According to r2SCAN+D4, trigonal Te (-1.5% biaxial strain in the (10-10) plane) (remark: without LO-TO splitting) has a highest zone-center phonon of 142 cm⁻¹. Experimentally, unstrained Te (hexagonal (trigonal) tellurium, P3121) has a highest zone-centre phonon of 141.1 cm⁻¹ (Raman).